Compound	Symmetry	Case	experiment	Method	Remark	Result
(001) Ca2MgS3 surface	Immm	thickness t = 11.6 Å	-	hybrid DFT (HSE06)	-	calculated direct band gap 3.319 eV
BaCaCdAs2	Cmc21	(100) surface, 6.6 Å film	-	hybrid DFT (HSE06)	-	electron affinity χ 3.0 eV
Y3Ag2Al7	R-3m	-	-	DFT-PBEsol	-	elastic constant C33 180.9 GPa; elastic constant C44 59.98 GPa; Poisson's ratio (Voigt–Reuss–Hill average) 0.228
Na3Tl2Br5	C2/m	neutral Br vacancy defect (Vac(Br)) (4-fold site), supercell size: 30 atoms	-	r2SCAN+rVV10	-	net spin magnetization integrated over the cell 1 Bohr magnetons; maximum local spin moment 0.137 Bohr magnetons
(11-20) La2LuScO6 surface	P-6m2	thickness t = 7.5 Å	-	DFT-PBEsol	-	electron affinity χ 1.7 eV
(101) Au4Cu surface	I4/mmm	thickness t = 8.5 Å	-	DFT (r2SCAN)	-	E_vac − E_F 5.0 eV
(010) TiCoNi2Al2 surface	Cmmm	thickness t = 12.4 Å	-	DFT (r2SCAN)	-	calculated band-gap energy 0.0 eV
Hf5Ga3	P63/mcm	neutral Ga self-interstitial (Ga(i)), supercell size: 32 atoms	-	optB88-vdW	-	N(E) within ~0.4 eV of E_F 0.773 states/eV per atom
Ca2SCl2	R-3m	ultrathin sheet, 2L	-	TASK	-	electron affinity χ 2.3 eV
FePd2Ni6	C2/m	-	-	PBEsol+DMFT	-	calculated band-gap energy 0.0 eV
Ta3W2Mo	Pm	neutral Ta vacancy defect (Vac(Ta)) (next to 4 Mo, 4 Ta and 6 W), 36-atom supercell, referenced to the pure elements	-	DFT-PBEsol	-	formation enthalpy 3.9 eV
V4NiRh3	Amm2	-	-	PET-OMat-S (machine-learned potential)	-	atomic volume 13 A^3/atom
AuSn4Sb5	Fmmm	-	-	vdW-DF2	-	N(E) within ~0.4 eV of E_F 0.547 states/eV per atom
Ag2Cu	P-3m1	neutral Cu vacancy defect (Vac(Cu)) (12-fold site), supercell size: 36 atoms	-	DFT (r2SCAN)	-	N(E) within ~0.4 eV of E_F 0.271 states/eV per atom
TaAu	-	(101) film, about 12 Å thick ({111} on the underlying cubic axes), with V for the outermost Ta	-	GAM	doubtful	E_vac − E_F 4.3 eV
Ni3Sb	Pm-3n	neutral O interstitial (O(i)), supercell size: 32 atoms	-	hybrid DFT (HSE06)	doubtful: the average over energy may be far from the value at the Fermi level itself, and can even change the other way	N(E) within ~0.4 eV of E_F 0.475 states/eV per atom
As5P3	P1	-	-	r2SCAN+D3(BJ)	-	average distance from As to its 3 nearest neighbors 2.398 Å
Zn6AgTi7O21	R3	dopants far apart	-	DFT-PBEsol	-	net spin magnetization integrated over the cell 2 Bohr magnetons; maximum local spin moment 0.665 Bohr magnetons; pair interaction energy (negative = attractive) -0.163 eV
Pt10Se15STe4	P1	-	-	HSEsol	-	N(E) within ~0.4 eV of E_F 0.177 states/eV per atom
(110) Mg3PtAu2 surface	P4/mmm	thickness t = 11.2 Å	-	DFT (r2SCAN)	-	E_vac − E_F 4.1 eV
L10 AuCu	P4/mmm	Er substituting for Au (Er(Au)), 1/16 substitution	-	SevenNet-0 (machine-learned potential)	-	substitution energy -1.1 eV
CaTl3	Pm-3m	(311) surface, 7.2 Å film	-	DFT (r2SCAN)	-	average nearest-neighbor distance ⟨d_NN⟩ 3.211 Å; distance between the top and bottom atomic planes of the slab 5.739 Å; min. internuclear distance 3.179 Å
Mg4Pd2Sn5	P2/m	neutral Mg vacancy defect (Vac(Mg)) (next to 4 Pd), supercell size: 33 atoms	-	MS1	-	N(E) within ~0.4 eV of E_F 0.381 states/eV per atom
BiBr	P-1	-	BiBr (C2/m): band gap = 0.26 eV (4.2 K, scanning tunnelling spectroscopy away from step edges)	GW (G0W0@r2SCAN)	-	calculated max. energy gap near E_F 1.198 eV; calculated energy gap between occupied and unoccupied states 1.198 eV